Calculated properties

BaZnTe2O7 (space group Ama2), -3% biaxial strain in the (001) plane; r²SCAN (remark: without LO-TO splitting); highest phonon wavenumber at q = 0 (without LO–TO splitting) 819 cm⁻¹
Mg2ZrTi (space group P4mm); rev-vdW-DF2; volume per atom 21.0 Å³/atom
chalcopyrite MgSiN2; GW (G0W0@HSE06); theoretical band gap 5.26 eV; vs experiment: MgSiN2 (Pna21): band gap = 5.6 eV (X-ray emission and absorption)
MgLu2N (space group P63/mmc); LAK; density of states N(E) averaged over approximately E_F ± 0.2 eV 0.838 states/eV per atom
MgGeN2 (space group I-42d), at 3 GPa; PBEsol; volume per atom 11.5 Å³/atom
Fe5Ni (space group P4/mmm), +1.5% uniaxial strain along [001]; HISS (remark: not the ground state); theoretical band gap 0.00 eV
BaPdO3 (space group P6_3mc); LDA (remark: doubtful); directional harmonic mean hole mass ⟨1/m_h*⟩⁻¹ 3.094 m0
Y2ScCuAg2O6 (space group C2); PBEsol; S-wave velocity of the polycrystalline material 2.525 km/s; Debye temperature Θ_D from the average sound velocity 344.5 K
RhCu5 (space group Cmmm); PET-MAD-S 1.6 (machine-learned potential); bulk modulus 149 GPa
Cs2BaCaZnSe4 (space group Cm), +1% biaxial strain in the (010) plane; BEEF-vdW; strain energy 0.636 meV/atom; average in-plane stress (tensile positive) 0.288 GPa
diamond (C), +1.5% shear strain between [110] and [001]; PET-OMAD-S (machine-learned potential); mean phonon thermal conductivity κ_ph at a temperature of 300 K 2050 W m⁻¹ K⁻¹; Tr(κ_L)/3 at room temperature with zero isotopic mass variance 2753 W m⁻¹ K⁻¹; vs experiment: unstrained C (diamond, Fd-3m): thermal conductivity = 2000 W/(m K) (293 K)
BaMg2P2 (space group I4/mmm); PBEsol; volume per atom 23.3 Å³/atom
Cs2LiCdF6 (space group I4/mmm); HSE06 (remark: doubtful: it relaxed to a cell whose proportions differ from the given one's by over 8%); volume per atom 17.6 Å³/atom
Ti2Sn3S7Se3 (space group P3m1), -1.5% uniaxial strain along [11-20]; HSE06+D3(BJ); theoretical lowest direct bandgap 0.790 eV; strain energy 2.363 meV/atom; σ_uniaxial (tensile > 0) -2.333 GPa
Zr3V2NbN6 (space group P3m1); HSEsol; density of states N(E) averaged over approximately E_F ± 0.4 eV 0.422 states/eV per atom
Ga4Se3S (space group P6_3mc), +1.2% biaxial strain in the (0001) plane; rVV10 (remark: without LO-TO splitting); highest phonon wavenumber at q = 0 (without LO–TO splitting) 299 cm⁻¹; vs experiment: unstrained Ga4Se3S (alloy, P-6m2): highest zone-centre phonon = 324.9 cm⁻¹ (300 K, Raman scattering)
AuAg3 (space group Pmm2); r²SCAN (remark: doubtful: it includes the strain energy of another functional's geometry); heat of formation -0.04 eV/atom
Sr5MgO6 (space group C2/m), +3% biaxial strain in the (100) plane; optB88-vdW; theoretical lowest direct bandgap 3.289 eV
Fe4Pd6ZnAg (space group I4/mmm); HSE06 (remark: doubtful: the cell isn't fully relaxed); theoretical band gap 0.00 eV
ZrVS4 (space group P2/m); LDA; magnetic moment per atom 0.16 μB per atom
RbKAu2C4 (space group I4/mmm); r²SCAN; directional harmonic mean hole mass ⟨1/m_h*⟩⁻¹ 0.709 m0; highest zone-center phonon frequency of the computed cell 2027 cm⁻¹; KAuC2–RbAuC2 mixing energy (P4/mmm endmembers as reference) 4.965 meV/atom
ZnSiN2 (space group R3m); SevenNet-l3i5+D3(BJ) (machine-learned potential); stiffness matrix element C44 70.03 GPa; ν_H 0.310; longitudinal wave velocity of the polycrystalline aggregate 8.033 km/s; S-wave velocity of the polycrystalline material 4.216 km/s; Debye temperature Θ_D from the average sound velocity 641.6 K
Ba6Cu2AuBi3 (space group Immm); LDA (remark: doubtful: it includes the strain energy of another functional's geometry); heat of formation -0.59 eV/atom
NaRhSe2 (space group R-3m); r2SCAN-L; volume per atom 20.4 Å³/atom
Ta2Co3Ru3 (space group Fmmm); PBEsol; bulk modulus 287 GPa
Ni4Ag (space group C2/m); LDA (VWN); magnetic moment per atom 0.45 μB per atom
YIrAl (space group P-62m); vdW-DF-C09; density of states N(E) averaged over approximately E_F ± 0.2 eV 0.714 states/eV per atom
Mg2SnGeP4 (space group I-4); optB88-vdW; theoretical lowest direct bandgap 1.579 eV
AgGeP (space group R3m); SOGGA (remark: doubtful: the gap is so narrow that the bands may be inverted); directional harmonic mean hole mass ⟨1/m_h*⟩⁻¹ 0.264 m0
Sc2TiN2 (space group Immm); PBEsol; bulk resistivity at room temperature 23.7 uOhm cm
L10 CrPt (space group P4/mmm); WC; magnetic moment per atom 0.00 μB per atom
Cr2Se3 (space group R-3c); PBEsol; lowest optical-branch frequency at the BZ center (negative for an imaginary mode) 110.1 cm⁻¹